Q: What does r2SCAN+rVV10 give for LuOCl in R-3m?
A: The static dielectric constant is 7.

Task: estimate the HSE06 result for K2Pd(CN)4 in I4_1/amd.
Answer: static dielectric constant 6

Q: What does r2SCAN, for the best-conducting or the mean polarisation give for B2 CaCd?
A: The energy of the lowest plasmon for the best-conducting or the mean polarisation is 8.65 eV.

Q: What does r2SCAN give for Cu3Ni(OH)6Cl2 in R-3m?
A: The density is 3.76 g/cm³, the energy above competing phases is -14 meV/atom and the cohesive energy is 3.75 eV/atom.

Q: What does r2SCAN give for ScReC2 in R-3m?
A: The magnetic moment is 0.0 μB/atom.

Q: What does DD-r2SCANH with spin-orbit coupling give for Cs3Sn2Br9 in P3m1?
A: The calculated band gap is 1.7 eV.

Q: What does r2SCAN give for Mg2B2O5 in P-1?
A: The formation energy is -2.9 eV/atom.

Q: What does r2SCAN give for MnFeIr4 in P4/mmm?
A: The volume is 14 Å³/atom.

Task: estimate the a learned potential, harmonic, on a structure that the potential relaxed and DFT didn't result for Na5Li3Nb8O24 in R3.
Answer: lowest optical phonon at Γ (negative if imaginary) by a learned potential 59 cm⁻¹, highest phonon at Γ without the LO shift by a learned potential 932 cm⁻¹, lowest phonon among the waves that double the cell (negative if imaginary) by a learned potential 28 cm⁻¹, most imaginary phonon (negative, or 0 if there is none) by a learned potential 0 cm⁻¹, top of the phonon spectrum by a learned potential 956 cm⁻¹ and mean phonon frequency by a learned potential 356 cm⁻¹

Q: What does r2SCAN give for CsNa2As in Fm-3m?
A: The magnetic moment is 0.0 μB/atom.

Q: What does r2SCAN give for KBCl4 in Pnma?
A: The formation energy is -1.5 eV/atom.

Task: estimate the PBEsol with the coupling to phonons result for ZrTiN in Imma.
Answer: Sommerfeld coefficient γ 3.93 mJ/(mol K²)

Task: estimate the r2SCAN result for Li2Mg2S3 in Imm2.
Answer: calculated least direct gap 4.25 eV

In the lab, CoTe2 (Pnnm) shows a volume of 21.60 Å³/atom (diffraction).
Q: What does PBEsol give for CoTe2 in P-3m1?
A: The volume is 22 Å³/atom.

Q: What does phonons at Γ and the response to a field (r2SCAN) give for CdZn3S4 in P-43m?
A: The static permittivity, as AMSET was given it is 8.8 and the polar phonon's effective energy is 40 meV.

Task: estimate the r2SCAN+rVV10 result for Pb5Te4Se in R-3m.
Answer: calculated band gap 0.9 eV